Sn$_{8}$PbGe (space group P4/m, tetragonal)
functional: HSE
calculated band gap: 0.00 eV

In$_{2}$Al$_{2}$NAs$_{3}$ (space group Cm, monoclinic)
functional: LDA
calculated band gap: 0.00 eV

Ruddlesden–Popper Sr$_{3}$Ti$_{2}$O$_{7}$, (001) biaxial strain, ε = -0.8%
functional: HSE
calculated band gap: 3.48 eV
experimental value: unstrained Sr3Ti2O7 (layered perovskite, I4/mmm): band gap = 3.2 eV

K$_{3}$AuS$_{2}$ (space group R$\bar{3}$c, rhombohedral)
functional: DSH
calculated band gap: 4.79 eV

CuAl (space group P6/mmm, hexagonal), at the lattice parameters of NiAl
functional: r2SCAN+SOC
calculated band gap: 0.00 eV
experimental value: unstrained CuAl (body-centered orthorhombic): band gap = 0 eV (metallic, no gap)

Mn$_{3}$N (space group P$\bar{6}$m2, hexagonal)
functional: v2-sregTM
calculated band gap: 0.00 eV

Hf$_{2}$CoN (space group Cmcm, orthorhombic), uniaxial strain ε = -2.4% along [010]
functional: rVV10
calculated band gap: 0.00 eV

InGaAlAs$_{3}$ (space group Imm2, orthorhombic), at the lattice parameters of InGaAlP$_{3}$
functional: LMBJ
calculated band gap: 1.83 eV

alpha-CuInSe$_{2}$
functional: revPBE0
calculated band gap: 1.43 eV
experimental value: band gap = 1.04 eV (chalcopyrite)

Sr2ZnCd3Ge2Si2 (space group C2)
functional: SG4
calculated band gap: 0.00 eV

NbS$_{2}$Br$_{2}$ (space group P$\bar{1}$, triclinic)
functional: HSE06+D3(BJ)
calculated band gap: 2.41 eV

Zr3TaN (space group Pm-3m)
functional: LDA (VWN)
calculated band gap: 0.00 eV

ordered Cd$_{0.2}$Hg$_{0.8}$Se$_{0.2}$Te$_{0.8}$ (space group R3m, rhombohedral)
functional: HSE12s
calculated band gap: 0.00 eV

CdZnSeTe (space group R3m), +1.6% biaxial strain in the (10-10) plane, other dimensions held
functional: r²SCAN
calculated band gap: 1.01 eV

wurtz-stannite Cu$_{2}$ZnSiS$_{4}$
functional: HSE
calculated band gap: 2.72 eV
experimental value: band gap = 3.25 eV (orthorhombic, wurtzite-derived)

2H-WSe$_{2}$ (space group P6$_{3}$/mmc, hexagonal)
functional: r2SCAN+D3(BJ)
calculated band gap: 1.11 eV
experimental value: band gap = 1.2 eV (2H)